| formula | space group | theory | result | experimental value |
|---|---|---|---|---|
| Sc5MgRh6 | Immm | r2SCAN | mean Bader charge (Sc) 1.57 e; mean Bader charge (Mg) 1.57 e; mean Bader charge (Rh) -1.57 e | - |
| orthorhombic Sn<sub>3</sub>PdY<sub>4</sub> | Pmm2 | r2SCAN | elastic constant (C44) 30.2 GPa; elastic constant (C55) 25.6 GPa; elastic constant (C66) 65.5 GPa | - |
| CsCl-type SmCd | Pm-3m | r2SCAN | site moments without 4f moments (Sm) 0.21 μB; site moments without 4f moments (Cd) 0.04 μB | - |
| NaGaUO5 | C2/c | r2SCAN | nearest neighbours (Ga–O) 1.84 Å; nearest neighbours (U–O) 2.05 Å; nearest neighbours (Na–O) 2.36 Å | - |
| orthorhombic NpNa<sub>3</sub>O<sub>4</sub> | Fmmm | r2SCAN | hole mass (along c) 3.7 m_e; hole mass (along a) 15 m_e | - |
| paramontroseite VO2 | Pnma | r2SCAN+U shifted to the HSE06 gap | refractive index at 589 nm (along a) 2.85; refractive index at 589 nm (along b) 2.55; refractive index at 589 nm (along c) 2.32 | VO2 (P21/c): refractive index 2.76 (at 3400 nm), refractive index 2.51 (at 630 nm) |
| BaZr(AsO4)2 | P-3 | r2SCAN | electrons per atom (filled shells, As 4p) 1.2; band centre from the valence band top (filled shells, As 4p) -4.47 eV; electrons per atom (filled shells, O 2p) 5.0; band centre from the valence band top (filled shells, O 2p) -2.13 eV | - |
| orthorhombic lanthanum dititanate | Cmc2<sub>1</sub> | HSE06 | calculated least direct gap 4.62 eV; calculated band gap with spin-orbit coupling 4.44 eV | La2Ti2O7 (layered perovskite, P21): band gap 4.05 eV (powder, UV-Vis diffuse reflectance); La2Ti2O7 (monoclinic perovskite, P21): band gap 3.8 eV |
| orthorhombic AlGaCuZr | Pmmm | r2SCAN | field gradient Vzz (Zr) 2.13 ×10²¹ V/m²; field gradient's asymmetry (Zr) 0.65; quadrupole coupling size (Zr) 9.08 MHz; highest NQR line (Zr) 2.55 MHz; field gradient Vzz (Cu) 3.08 ×10²¹ V/m²; field gradient's asymmetry (Cu) 0.36 | - |
| PaVCl6 | C2/m | r2SCAN+U+rVV10 shifted to the HSE06 gap | refractive index at long wavelengths 1.82; electronic permittivity 3.31; refractive index at 589 nm 1.85; birefringence at long wavelengths 0.094; birefringence at 589 nm 0.109; Abbe number 33 | - |
| La3GaO6 | Cmc21 | r2SCAN | field gradient Vzz (Ga) -3.79 ×10²¹ V/m²; field gradient's asymmetry (Ga) 0.66; quadrupole coupling size (Ga) 15.7 MHz; highest NQR line (Ga) 8.38 MHz | - |
| monoclinic Ga<sub>2</sub>InBa<sub>2</sub>As<sub>4</sub> | C2/m | r2SCAN+rVV10 | states at the Fermi level 0.25 per eV per atom | - |